[PBEsol] Hf2Se3 (#148): computed band-gap energy = 0.0 eV
[mBEEF] A15 V3Pd (#223), ε_[111] = +0.5%, uniaxial: computed band-gap energy = 0.0 eV; vs observed: unstrained V3Pd (A15, Pm-3n): band gap = 0 eV (a metal, no gap)
[r²SCAN+D3(BJ)-ATM] C22H17N (#5), at 2 GPa: computed band-gap energy = 2.9 eV
[HSE06] Hg4Zn4SeSTe6 (#1), +3.6% biaxial strain parallel to (001), zero out-of-plane strain: computed band-gap energy = 0.4 eV
[TPSS] Au2AlBO4 (#82), in the Ag2AlBO4 lattice: computed band-gap energy = 0.0 eV
[PBEsol+DMFT] Mn5In (#65), ε_[010] = -1%, uniaxial: computed band-gap energy = 0.0 eV
[HSE06] Mg2Pb2S3Se (#35): computed band-gap energy = 1.4 eV
[HISS] C18H12N4 (P-1), at 0.5 GPa: computed band-gap energy = 2.5 eV
[BEEF-vdW] In4BiS3 (#139), at 6 GPa: computed band-gap energy = 0.0 eV
[PBEsol] Pb4SnS3Se2 (#139), at 4 GPa: computed band-gap energy = 0.0 eV
[GW (G0W0@r²SCAN)] ordered Mg0.25Zn0.75S (#160): computed band-gap energy = 3.7 eV; vs observed: Mg0.25Zn0.75S (alloy, P63mc): band gap = 3.95 eV (film, 300 K, optical transmission)
[HSE06] Sc4CoCu2Ga (R-3m), -2.4% biaxial strain in the (10-10) plane: computed band-gap energy = 0.0 eV
[HSE06] ordered HgSe0.8Te0.2 (#156): computed band-gap energy = 0.0 eV
[HISS] RhAg6 (#139): computed band-gap energy = 0.0 eV
[HISS] CsVCl6 (#216): computed band-gap energy = 2.6 eV
[PBEsol] ordered Ta0.5Nb0.5C (#156), in the TaNbN2 lattice: computed band-gap energy = 0.0 eV
[r²SCAN+D3(BJ)] 18R-tin(IV) selenide: computed band-gap energy = 0.9 eV; vs observed: SnSe2 (P-3m1): band gap = 1.0 eV
[TASK] C8H6I4 (#2): computed band-gap energy = 3.1 eV
[rSCAN] CrIr2 (#139), in the CrPt2 lattice: computed band-gap energy = 0.0 eV
[HSE06+D3] C2As2F12N2Te4 (#14), at 1 GPa: computed band-gap energy = 2.2 eV
[r2SCAN] CrSn2 (#180), (0001) biaxial strain, ε = +0.75%: computed band-gap energy = 0.0 eV
[HSE06+D3(BJ)] Hf3Ti2Se7Te3 (P3m1): computed band-gap energy = 0.0 eV
[LDA] Cd6SnSiNF (#216), in the Ca6SnSiNF lattice: computed band-gap energy = 0.0 eV
[PBEsol+D4] Ba2MgUO6 (#225), (111) biaxial strain, ε = +1%: computed band-gap energy = 2.1 eV